We ran r²SCAN+D3(BJ)-ATM on Hf2SnSiO8 (I-4m2) (+3% biaxial strain in the (100) plane) and found that its average volume per atom is 12.3 Å^3/atom.
Experimentally, GaP (F-43m) has a volume of 20.24 Å³/atom (diffraction). When GaP (R-3m, no. 166) is calculated with DFT-PBEsol, the average volume per atom is 20.2 Å^3/atom.
As measured, Cu2Mg (Fd-3m) has a volume of 14.42 Å³/atom (diffraction). When C15 Cu2Mg is calculated with SevenNet-0 (machine-learned potential), the average volume per atom is 14.4 Å^3/atom.
When Al3P2As (Imm2) is calculated with DFT-PBEsol, the average volume per atom is 21.2 Å^3/atom.
When Li2TaNbO6 (R3) (+2.4% uniaxial strain along [1-100]) is calculated with DFT-PBEsol, the average volume per atom is 10.7 Å^3/atom.
Experiment gives MgTe (P63mc) a volume of 33.00 Å³/atom (diffraction). We ran DFT-r2SCAN on wurtzite MgTe and found that its average volume per atom is 33.8 Å^3/atom.
We ran r²SCAN+rVV10+SOC on Ge2InS5Sb (P3m1, no. 156) and found that its average volume per atom is 22.1 Å^3/atom.
When AlInNSb (P3m1, no. 156) (under uniaxial strain of -2% in the [0001] direction) is calculated with PET-OMat-S (machine-learned potential), the average volume per atom is 22.0 Å^3/atom.
We ran PET-OMAD-S (machine-learned potential) on GaAlNSb (P-6m2) and found that its average volume per atom is 20.3 Å^3/atom.
Experimentally, unstrained PtS2 (P-3m1) has a volume of 18.26 Å³/atom (diffraction). We ran DFT (LDA) on PtS2 (P-3m1, no. 164) (biaxially strained by +0.8% in the (0001) plane) and found that its average volume per atom is 16.5 Å^3/atom.
We ran DFT-PBE on Al4Co6TaTi (Pmm2, no. 25) (biaxially strained by -1% in the (001) plane) and found that its average volume per atom is 12.4 Å^3/atom.
Measurements on Ti (P63/mmc) find a volume of 17.64 Å³/atom (diffraction). We ran GFN1-xTB (tight binding) on fcc Ti and found that its average volume per atom is 18.4 Å^3/atom.
As measured, OZn (P63mc) has a volume of 11.90 Å³/atom (293 K, diffraction). We ran DFT (LDA) on OZn (P4/nmm, no. 129) and found that its average volume per atom is 12.7 Å^3/atom.
In experiments on unstrained CuTi (P4/nmm), the volume is 14.22 Å³/atom (diffraction). When gamma-CuTi (under uniaxial strain of +0.75% in the [110] direction) is calculated with DFT-r2SCAN, the average volume per atom is 14.2 Å^3/atom.
When Ca4CoCr6O16 (I-4m2, no. 119) is calculated with PBE+U, the average volume per atom is 15.2 Å^3/atom.
Experimentally, unstrained Na2CO3 (C2/m) has a volume of 11.56 Å³/atom (295 K, diffraction). We ran PET-OMAD-S (machine-learned potential) on Na2CO3 (C2/m) (-1.5% biaxial strain in the (001) plane) and found that its average volume per atom is 11.4 Å^3/atom.
Experimentally, unstrained V5B2Si (I4/mcm) has a volume of 11.38 Å³/atom (diffraction). We ran DFT-PBEsol on V5B2Si (I4/mcm) (-1% uniaxial strain along [001]) and found that its average volume per atom is 10.9 Å^3/atom.
When NbS8Sn2W (P3m1, no. 156) is calculated with PBE+D3(BJ), the average volume per atom is 19.9 Å^3/atom.
We ran DFT (LDA) on Nb4AsP3 (Cc) (Cc order with 38% unlike pairs) and found that its average volume per atom is 15.8 Å^3/atom.
When SSe7Ta2W2 (P3m1, no. 156) is calculated with DFT (LDA), the average volume per atom is 19.8 Å^3/atom.
Measurements on unstrained MgO3Si (R-3) find a volume of 8.75 Å³/atom (diffraction). We ran r²SCAN+rVV10 on akimotoite (MgO3Si) (R-3, no. 148) (under uniaxial strain of -2% in the [0001] direction) and found that its average volume per atom is 8.6 Å^3/atom.
When ZrSeTe (P63mc) is calculated with rVV10, the average volume per atom is 29.0 Å^3/atom.
Experimentally, BaVS3 (P63/mmc) has a volume of 22.06 Å³/atom (diffraction). We ran DFT (LDA) on BaVS3 (P63/mmc) and found that its average volume per atom is 20.1 Å^3/atom.
We ran PET-OMAD-S (machine-learned potential) on cubic Laves phase Be2Ta (9 GPa) and found that its average volume per atom is 10.7 Å^3/atom.